First-principles data

InGaSe2, sheet
functional: r²SCAN
remark: doubtful
ionization energy: 5.51 eV

As2 Ga3 In1 P2(010) surface in Cm, t_film = 6.0 Å
functional: HSE06@PBE
ionization energy: 5.52 eV

HfTiN2Cl2 in P21/m, sheet, 2 layers
functional: rSCAN
ionization energy: 6.66 eV

ordered GaTe₀.₅Se₀.₅ in Cm, two-dimensional crystal, 3-layer slab
functional: r2SCAN+D3(BJ)
remark: doubtful
ionization energy: 4.68 eV

Bi3 Sb1 Se6, neutral vacant Se site (Va_Se) (site 3 of 6) in a sheet, periodic cell with 20 atoms
functional: PBE+D3(BJ)
ionization energy: 4.93 eV

Bi3 Cl4 O4 Y1, two-dimensional crystal
functional: RPBE
remark: doubtful
ionization energy: 6.90 eV

Al1 Ga1 In2 Sb4(010) surface in Cm, t_film = 4.5 Å
functional: r²SCAN
ionization energy: 5.10 eV

Ba3 Ga1 N3(0001) surface in P6₃/m, t_film = 8.5 Å
functional: vdW-DF-C09
ionization energy: 2.36 eV

ordered GeS₀.₅Se₀.₅ in P2₁/m, two-dimensional crystal, 2-layer slab
functional: optB88-vdW
ionization energy: 4.93 eV
measured: GeS0.5Se0.5 (alloy, Pnma): ionisation energy 5.6 eV (XPS)

SrF2, (111) film, about 10 Å thick, with Cl for the outermost F
functional: HSE
ionization energy: 9.61 eV

monoclinic HfO₂(010) surface in P2₁/c, t_film = 7.8 Å
functional: PBE0@PBE
ionization energy: 5.39 eV

As3 Ga4 In1 Sb2(010) surface in Imm2, t_film = 8.5 Å
functional: PBE+D3(BJ)
ionization energy: 4.50 eV

Hf1 S1 Se1 in P3̄m1, two-dimensional crystal, 4-layer slab
functional: PBE+D3(BJ)
ionization energy: 5.69 eV

wurtzite ZnTe(101̄0) surface, t_film = 7.5 Å
functional: PBE0@PBE
ionization energy: 6.18 eV
measured: ZnTe (F-43m): ionisation energy 5.79 eV

Cu1 Na1 O2(010) surface in C2/m, t_film = 8.3 Å
functional: HSEsol
ionization energy: 4.86 eV

ordered Mg₀.₅Zn₀.₅Se(112̄0) surface in P3m1, t_film = 8.2 Å
functional: GGA-PBEsol
ionization energy: 6.05 eV